DFT results

- Nb3Hf2VGeSi2 (space group Amm2): DFT (PBEsol) atomic volume 17 Å³ per atom
- SrCuNiF6 (space group C2), neutral F interstitial, 27-atom cell, from the pure elements: DFT (PBEsol) defect formation enthalpy ΔHf -1.1 eV
- AgCu8(0001) surface (space group R-3), 12.5 Å thick: MS-B86bl (remark: doubtful: it includes the strain energy of another functional's geometry) surface energy 1.5 J/m2
- Cd4Zn4Se7Te (space group Pm), neutral Se vacancy (site 5 of 7), 32-atom cell, from the pure elements: DFT-LDA (remark: doubtful: it includes the strain energy of another functional's geometry) defect formation enthalpy ΔHf 3.3 eV
- TaW2B4 (space group Immm): SevenNet-l3i5 (machine-learned potential) (remark: without LO-TO splitting) top zone-centre optical mode 704 cm-1
- Zr2Sn3S5Se5 (space group P3m1), Cl_S (site 3 of 5), 1 of 15 replaced: r²SCAN+D3(BJ)-ATM (remark: doubtful: the moment doesn't fit the electron count, so bands are partly filled on this k-mesh) cell spin magnetic moment 0.625 μB, largest local magnetic moment (spin contribution) 0.116 μB
- MoRh4(110) surface (space group I4/m), 4.3 Å thick: optB86b-vdW calculated energy gap 0.0 eV
- Mg8LaSb6 (space group R-3), Bi substituting for Sb, 1 in 12: DFT (PBEsol) DOS within ~0.4 eV of EF 0.218 states/eV per atom
- Zr2CoS4(010) surface (space group Cm), 5.4 Å thick: HSE06 hybrid DFT magnetic moment 0.3 μB per atom
- Sb4TeSe5 (space group Cm): r²SCAN+D3(BJ) average distance from Te to its 3 nearest neighbors 2.963 Å, average distance from Se to its 3 nearest neighbors 2.864 Å
- Si4CGe3 (space group Pmm2): GFN1-xTB (tight binding) atomic volume 19 Å³ per atom
- HfZr2 (space group P6/mmm), (11-20) surface, 9.9 Å film: DFT (PBEsol) surface energy 1.9 J/m2
- Ti2CrRh (space group P4/mmm), Ti_Rh×, pure-element reservoirs, 32-atom supercell: r2SCAN meta-GGA defect formation enthalpy ΔHf 2.3 eV
- CuPN2 (space group I-42d), Fe_P, 1 of 8 replaced: PBEsol+DMFT largest persistent d-electron local moment in the paramagnet 4.103 μB, max. d-shell μ_inst 4.210 μB
- W5Mo4(100) surface (space group I4/mmm), 14.1 Å thick: DFT (PBEsol) surface energy 4.1 J/m2
- Hf2Nb4CN5 (space group P3m1), neutral N vacancy (site 4 of 5), 48-atom cell, from the pure elements: r²SCAN+SOC (remark: doubtful: it includes the strain energy of another functional's geometry) defect formation enthalpy ΔHf 3.2 eV
- Sc2NbZn (space group P4/mmm), neutral Nb-on-Sc antisite, 32-atom cell, from the pure elements: HSE06 hybrid DFT (remark: doubtful: it includes the strain energy of another functional's geometry) defect formation enthalpy ΔHf 0.5 eV
- ZnCd4Se4S (space group I-4): Stillinger-Weber (force field) bulk modulus B 57 GPa
- Pd6Sb2P(10-10) surface (space group P-62m), 12.0 Å thick: PET-MAD-S 1.6 (machine-learned potential) surface energy 0.9 J/m2
- Rh3BSn(100) surface (space group I4/mcm), 11.4 Å thick: r2SCAN meta-GGA work function φ 4.3 eV
- Cr23C6 (space group Fm-3m), Mn substituting for Cr (3-fold site), 1 in 23: r²SCAN+rVV10 substitution energy E_sub 0.1 eV
- Nb3Mo4 (space group R-3), Ta substituting for Nb, 16.7% Ta: r2SCAN meta-GGA DOS within ~0.4 eV of EF 0.596 states/eV per atom
- In5NAs4 (space group I-4): r2SCAN meta-GGA lattice parameter along the a axis 9.268 Å, unit-cell parameter c 5.883 Å
- Sn8Si7C (space group P1), Sn_Si× (site 7 of 7), pure-element reservoirs, 32-atom supercell: rSCAN (remark: doubtful: it includes the strain energy of another functional's geometry) defect formation enthalpy ΔHf 0.3 eV
- Au4Cu(101) surface (space group I4/mmm), 5.7 Å thick: SOGGA work function φ 5.1 eV
- CdHg3Zn4Te8 (space group Pmm2), Al substituting for Hg (site 2 of 2), 1 in 6: DFT-LDA substitution energy E_sub 0.2 eV
- BaO8Cl2 (space group Fddd), F_O (2-fold site), 1 of 32 replaced: HSE06 hybrid DFT calculated widest band gap in the vicinity of the Fermi level 4.611 eV, calculated energy of the lowest unoccupied state relative to the highest occupied state 2.650 eV, cell spin magnetic moment 1 μB, largest local magnetic moment (spin contribution) 0.296 μB
- Sc4Ru3Si(110) surface (space group P4/mmm), 6.9 Å thick: r²SCAN+SOC DOS within ~0.2 eV of EF 0.769 states/eV per atom
- RuAl2 (space group I4/mmm): HSE06 hybrid DFT calculated widest band gap in the vicinity of the Fermi level 0.474 eV, calculated energy of the lowest unoccupied state relative to the highest occupied state 0.474 eV; vs observed: RuAl2 (Fddd): band gap 0.3 eV (polycrystal, 95% dense, Arrhenius fit of resistivity above 500 K)
- Au5In6Sb4 (space group P1), V_Au× (site 5 of 5), pure-element reservoirs, 30-atom supercell: HSE06 hybrid DFT (remark: doubtful: it includes the strain energy of another functional's geometry) defect formation enthalpy ΔHf 1.0 eV
- FeVO4 (space group I-4m2): DFT (PBEsol) calculated widest band gap in the vicinity of the Fermi level 1.090 eV, calculated energy of the lowest unoccupied state relative to the highest occupied state 1.090 eV; vs observed: FeVO4 (P-1): optical gap 2.1 eV
- SrTa2O6 (space group P-31m), (11-20) surface, 5.3 Å film: MACE-MPA-0 (machine-learned potential) surface energy 0.7 J/m2